Computed values

Q: What does MACE-MPA-0 (machine-learned potential) give for a Te dopant on an As site in hexagonal V3As2Se3 in P-62m (1 of 6 replaced) (remark: not the ground state; doubtful: it relaxed to a cell whose proportions differ from the given one's by over 8%)?
A: The energy of substitution is -0.31 eV.

Task: estimate the PBEsol result for a B dopant on a C site (site 1 of 3) in trigonal ZrTa5C6 in P-3m1 (1 of 24 replaced).
Answer: density of states N(E) averaged over approximately E_F ± 0.4 eV 0.289 states/eV per atom

Task: estimate the PET-OMat-S (machine-learned potential) result for triclinic Y2AlGa3N6 in P1.
Answer: bulk modulus B_0 149 GPa

Q: What does LDA give for In substituting for Si in orthorhombic SiS2 in Ibam (1 in 16) (remark: doubtful: it includes the strain energy of another functional's geometry)?
A: The energy of substitution is 2.02 eV.

In experiments on the (100) surface of Ga2O3 (C2/m), the electron affinity is 4 eV (single crystal, (100) face, photoemission spectroscopy).
Task: estimate the HSE06@PBE result for the (100) surface of monoclinic gallia (6.0 Å thin film).
Answer: EA 4.45 eV

Task: estimate the PBEsol result for the (11-20) surface of GaAl2P3 in P3m1 (7.7 Å film).
Answer: mean nearest-neighbour distance 2.333 Å, film thickness (nucleus to nucleus) 6.223 Å and shortest nearest-neighbor distance 2.318 Å

Task: estimate the LDA result for In substituting for Pb in SiPb in P63mc (1 in 18).
Answer: energy of substitution -0.09 eV

Q: What does rev-vdW-DF2 give for the (100) surface of orthorhombic CsCNS in Pnma (7.9 Å thin film)?
A: The EA is 1.58 eV.

Task: estimate the LDA result for rhombohedral NaLiTaNbO6 in R3.
Answer: formation energy per atom -3.01 eV/atom

Task: estimate the revPBE result for the (001) surface of monoclinic W2MoSi6 in C2/m (8.9 Å thin film).
Answer: work function 3.97 eV

Task: estimate the PBE result for the (11-20) surface of rhombohedral MgIn2N2 in R-3m (6.7 Å thin film).
Answer: γ_surf 0.99 J/m²

Q: What does PBEsol give for cubic CrNi2S4 in Fd-3m?
A: The mean atomic volume is 14.7 Å^3/atom.

Task: estimate the PBEsol result for the (010) surface of orthorhombic WMo2 in Cmmm (13.3 Å thin film).
Answer: work function 4.79 eV

Q: What does PBE give for a film, in (010) orientation, of TiPtSi2 (slab thickness of about 9 Å, surface indexed in the ordered cell)?
A: The unit-cell edge length a is 3.842 Å, the lattice constant b is 6.655 Å, the mean nearest-neighbour distance is 2.427 Å and the vertical distance between the top and bottom atoms is 8.855 Å.

Task: estimate the PET-MAD-S 1.6 (machine-learned potential) result for the (001) surface of rock-salt HfN in Fm-3m (6.7 Å film).
Answer: γ_surf 1.45 J/m²

Task: estimate the MACE-MPA-0 (machine-learned potential) result for a neutral Al-site vacancy (next to 2 Ga and 1 Ge) in orthorhombic Sr2GaAl2Ge in Pmm2 (24-atom simulation cell, with respect to the elemental phases).
Answer: E_f 1.11 eV

Q: What does PBEsol give for tetragonal LiLaSb2 in P4/nmm (remark: doubtful)?
A: The density of states N(E) averaged over approximately E_F ± 0.4 eV is 0.251 states/eV per atom.

Q: What does PBE give for rhombohedral LaYAl2O6 in R32?
A: The unit-cell edge length a is 5.370 Å and the c is 13.02 Å.

Task: estimate the PBE result for a film, in (110) orientation, of cobalt monosilicide (about 10 Å thick, with nickel in place of the outermost cobalt).
Answer: work function 4.75 eV

Q: What does vdW-DF-C09 give for the (101) surface of tetragonal BaMn2P2 in I4/mmm (3.6 Å thin film)?
A: The work function is 3.72 eV.

Task: estimate the MACE-MPA-0+D3(BJ) (machine-learned potential) result for a sheet of Au2WS4 in P-42m (1 layer).
Answer: formation energy per atom -0.09 eV/atom

Q: What does PBEsol give for the (11-20) surface of hexagonal MgZnNF in P-6m2 (3.5 Å thin film)?
A: The EA is 2.81 eV.

Task: estimate the LDA result for triclinic Na2H6SeSO10 in P1 (remark: doubtful: it includes the strain energy of another functional's geometry).
Answer: formation energy per atom -1.46 eV/atom

Q: What does PET-OMAD-S (machine-learned potential) give for the (010) surface of orthorhombic TaNbAsP in Imm2 (6.8 Å thin film)?
A: The γ_surf is 2.55 J/m².

Task: estimate the LDA result for monoclinic Mo4S3Se2Te3 in Pm.
Answer: calculated energy gap 0.53 eV

Q: What does PBEsol give for Hf4Zr6AlVN12 in C2?
A: The mean atomic volume is 11.2 Å^3/atom.

Q: What does HSEsol give for the (11-20) surface of rhombohedral InGa4As4Sb in R3m (6.2 Å thin film)?
A: The E_vac − E_VBM is 5.31 eV.

Q: What does MACE-MPA-0+D3(BJ) (machine-learned potential) give for monoclinic InGaAl2O6 in Cm?
A: The Hill-averaged shear modulus G_H is 66.71 GPa and the Young's modulus (Voigt–Reuss–Hill average) is 175.4 GPa.

Q: What does PET-OMat-S+D3(BJ) (machine-learned potential) give for trigonal Al8Te2Se3S3 in P3m1?
A: The Hill-averaged shear modulus G_H is 17.02 GPa, the Young's modulus (Voigt–Reuss–Hill average) is 42.89 GPa, the C11 is 86.95 GPa, the C12 is 20.48 GPa, the C13 is 10.80 GPa and the C33 is 36.34 GPa.

Task: estimate the MACE-MPA-0 (machine-learned potential) result for rhombohedral InSc2GaO6 in R3.
Answer: elastic Debye temperature θ_D 545.9 K

Q: What does RPBE give for the (100) surface of orthorhombic Al5PAs4 in Imm2 (4.0 Å thin film)?
A: The calculated energy gap is 2.11 eV.

Task: estimate the PBE result for the (11-20) surface of hexagonal AgCd in P-6m2 (10.5 Å thin film) (remark: doubtful: it includes the strain energy of another functional's geometry).
Answer: γ_surf 0.64 J/m²